Q: What does DFT-PBEsol give for Al5 As6 Ga2 In1 P2 [Pm]?
A: The computed E_gap is 1.19 eV.

Q: What does PBE0@PBE give for a (0 1 0)-oriented surface of Pb3 S1 Se2 [Immm] (6.0 Å thin film)?
A: The conduction band minimum below the vacuum level is 2.50 eV.

Q: What does PBE+D3(BJ) give for gallium at the tantalum position in S2 Se2 Ta1 W1 [P-6m2] (substitution level 1/4)?
A: The substitutional energy is 3.74 eV.

Q: What does PET-OMAD-S (machine-learned potential) give for Cl1 N1 Ti2 [P-6m2]?
A: The minimum optical phonon frequency ω_min at the Γ point (imaginary modes negative) is 213.2 cm^-1.

Q: What does SevenNet-l3i5+D3(BJ) (machine-learned potential) give for Ba1 Ca3 O12 Zr4 [P-42m]?
A: The average volume per atom is 13.8 Å3/atom.

Task: estimate the vdW-DF result for Re1 S2 Se2 W1 [Pm].
Answer: DOS within ~0.4 eV of EF 0.396 states/eV per atom

Q: What does DFT-HSE06 give for a film, in (10-10) orientation, of ZrN (zirconium(III) nitride) (thickness ≈ 8 Å, Ta substituted for the outermost Zr)?
A: The computed E_gap is 0.00 eV.

Task: estimate the DFT-r2SCAN result for CdO (cadmium monoxide) [Fm-3m].
Answer: DOS within ~0.4 eV of EF 0.171 states/eV per atom

Q: What does DFT-r2SCAN give for C2 Ge1 Sn3 [P6_3mc]?
A: The unit cell dimension a is 3.784 Å and the lattice constant c is 19.19 Å.

Q: What does DFT (LDA) give for Nb1 Re1 Si1 [P-62m]?
A: The DOS within ~0.4 eV of EF is 0.587 states/eV per atom.

Task: estimate the PBE+D3(BJ) result for a neutral Se vacancy in HfSSe [P-3m1] (24-atom cell) (remark: doubtful: the moment doesn't fit the electron count, so bands are partly filled on this k-mesh).
Answer: total magnetic moment per cell 1.451 Bohr magnetons and largest local magnetic moment (spin contribution) 0.218 Bohr magnetons

Q: What does DFT-PBE give for gold at the platinum position in NiAs-type PtSb (substitution level 1/16)?
A: The DOS within ~0.4 eV of EF is 0.490 states/eV per atom.

Q: What does DFT-PBE give for the (110) surface of zinc-blende ZnSe [F-43m] (11.9 Å film) (remark: doubtful: it includes the strain energy of another functional's geometry)?
A: The E_surf is 0.34 J/m2.
Measurements on it find a surface energy of 0.6 J/m² ((110) face, fracture energy, fracture experiments).

Q: What does DFT-r2SCAN give for a (11-20)-oriented surface of As2 Be2 Ca1 [P-3m1] (5.8 Å thin film)?
A: The E_surf is 0.77 J/m2.

Q: What does PBE+SOC give for a (0001) film of Bi (about 8 Å thick, with In for the outermost Bi)?
A: The DOS within ~0.2 eV of EF is 0.933 states/eV per atom.

Q: What does PET-OMAD-S (machine-learned potential) give for Al2 As3 Ga1 In3 P3 [Cm]?
A: The formation enthalpy is -0.31 eV per atom.

Q: What does DFT-PBEsol give for hexagonal Na3Sb [P63/mmc]?
A: The computed largest energy gap near the Fermi level is 0.436 eV and the computed E_LUMO − E_HOMO is 0.436 eV.
In the lab, it shows a band gap of 1.1 eV (hexagonal, Na3As type, n-type).

Q: What does DFT-PBEsol give for a (1 0 0)-oriented surface of Cs2 Li1 S4 V1 [Fddd] (4.4 Å thin film)?
A: The WF is 3.74 eV.

Q: What does HSE06@PBE give for a 2D sheet of Pd1 Pt1 S2 Se2 [Pc] (1 monolayer) (remark: doubtful)?
A: The ionization energy is 6.38 eV.

Task: estimate the DFT (LDA) result for As substituting for Te (site 4 of 4) in SnGe4SeTe4 [Cm] (1 in 12) (remark: doubtful: it includes the strain energy of another functional's geometry).
Answer: substitutional energy 0.33 eV

Q: What does DFT-PBE give for a (0 0 1)-oriented surface of rock salt indium(II) telluride (6.3 Å thin film)?
A: The DOS within ~0.2 eV of EF is 0.389 states/eV per atom.

Q: What does DFT-PBEsol give for the (11-20) surface of Al2CS [R3m] (8.6 Å film)?
A: The computed lowest direct bandgap is 0.804 eV.

Task: estimate the DFT-HSE06 result for a (1 1 0)-oriented surface of tiemannite (mercury(II) selenide) (11.1 Å thin film).
Answer: ionization energy 5.82 eV
In the lab, HgSe (F-43m) shows an ionisation energy of 5.8 eV (photoelectric threshold).

Task: estimate the DFT-PBE result for a (10-10)-oriented surface of Ba1 S3 Ta1 [P6_3/mmc] (11.7 Å thin film).
Answer: WF 2.94 eV

Q: What does DFT-PBEsol give for As2 Mn2 Sr1 [P-3m1] (remark: not the ground state)?
A: The DOS within ~0.2 eV of EF is 0.725 states/eV per atom, the degree of spin polarisation around EF is 2.20 % and the largest local magnetic moment (spin contribution) is 2.282 Bohr magnetons.
Experimentally, As2 Mn2 Sr1 (trigonal CaAl2Si2-type, P-3m1) has an ordered moment of 3.6 μB (for Mn, neutron diffraction).

Q: What does rVV10 give for a (1 1 0)-oriented surface of Al3 Cu2 In1 [Fmm2] (8.6 Å thin film) (remark: doubtful)?
A: The DOS within ~0.2 eV of EF is 0.359 states/eV per atom.

Q: What does DFT-PBE give for orthorhombic chromium(III) vanadate [Cmcm]?
A: The largest local magnetic moment (spin contribution) is 2.667 Bohr magnetons.
Measurements on CrVO4 (Cmcm) find an ordered moment of 2.1 μB (CrVO4 type, for Cr, neutron diffraction).

Task: estimate the DFT-r2SCAN result for B2 Ir3 Th1 [P6/mmm].
Answer: DOS within ~0.4 eV of EF 0.369 states/eV per atom

Q: What does EAM (force field) give for a (0001)-oriented surface of hcp metallic silver (11.8 Å thin film)?
A: The E_surf is 0.85 J/m2.
Experimentally, Ag (Fm-3m) has a mean surface energy of 1.14 J/m².

Task: estimate the DFT-PBE result for a neutral native silver interstitial in rock salt silver monochloride [Fm-3m] (Cl-rich limit, 32-atom supercell).
Answer: ΔEf 2.53 eV

Q: What does PBE+D3 give for a (11-20)-oriented surface of Al2 As4 In3 Sb1 [R3m] (8.6 Å thin film)?
A: The conduction band minimum below the vacuum level is 3.76 eV.

Task: estimate the AM05 result for a neutral Ge vacancy (site 9 of 15) in SiGe15 [P3m1] (48-atom cell, Ge-rich) (remark: doubtful: it includes the strain energy of another functional's geometry).
Answer: ΔEf 2.11 eV